Computed values

With r2SCAN, we obtain for tetragonal Sc3Ru2Rh (space group #123) a shear modulus of 61.6 GPa, a Young's modulus of 163 GPa, a Poisson ratio of 0.32, a density of 7.45 g/cm³, a hydrostatic bulk modulus of 151 GPa and a universal anisotropy index of 0.46.
Calculations on orthorhombic BaCaPtSi3 (space group #69) with r2SCAN yield a shear modulus of 38.8 GPa, a Young's modulus of 98.8 GPa, a Poisson ratio of 0.27, a density of 5.38 g/cm³, a hydrostatic bulk modulus of 69.5 GPa and a universal anisotropy index of 0.91.
With r2SCAN+rVV10, we obtain for AuAsSe (space group P21/c) a shear modulus of 18.2 GPa, a Young's modulus of 47.5 GPa, a Poisson ratio of 0.30, a density of 8.30 g/cm³, a hydrostatic bulk modulus of 31.3 GPa and a universal anisotropy index of 10.
With r2SCAN, we obtain for hexagonal Mg4RuPtGe2 (space group #187) a shear modulus of 57.6 GPa, a Young's modulus of 145 GPa, a Poisson ratio of 0.26, a density of 6.36 g/cm³, a hydrostatic bulk modulus of 93.2 GPa and a universal anisotropy index of 0.30.
Calculations on InNbO4 (space group P2/c) with r2SCAN yield a shear modulus of 68.1 GPa, a Young's modulus of 182 GPa, a Poisson ratio of 0.33, a density of 6.22 g/cm³, a hydrostatic bulk modulus of 181 GPa and a universal anisotropy index of 0.44. Measurements on it find a bulk modulus of 179 GPa (wolframite).
Calculations on orthorhombic Sc2ReB6 (space group #55) with r2SCAN yield a shear modulus of 208 GPa, a Young's modulus of 481 GPa, a Poisson ratio of 0.16, a density of 6.49 g/cm³, a hydrostatic bulk modulus of 233 GPa and a universal anisotropy index of 0.05.
Calculations on Fr2NaInBr6 (space group Fm-3m) with r2SCAN+rVV10 yield a shear modulus of 12.5 GPa, a Young's modulus of 31.3 GPa, a Poisson ratio of 0.26, a density of 5.16 g/cm³, a hydrostatic bulk modulus of 21.5 GPa and a universal anisotropy index of 0.13.
Calculations on W (space group Pm-3n) with r2SCAN yield a shear modulus of 144 GPa, a Young's modulus of 375 GPa, a Poisson ratio of 0.30, a density of 18.9 g/cm³, a hydrostatic bulk modulus of 316 GPa and a universal anisotropy index of 0.87. In experiments on W (Pm-3n), the density is 19 g/cm³ (β (A15)). In experiments on W (Im-3m), the shear modulus is 161 GPa (polycrystal, 293 K), the Young's modulus is 410 GPa (wire), the Poisson's ratio is 0.28 (polycrystal, 295 K) and the bulk modulus is 323.2 GPa (300 K).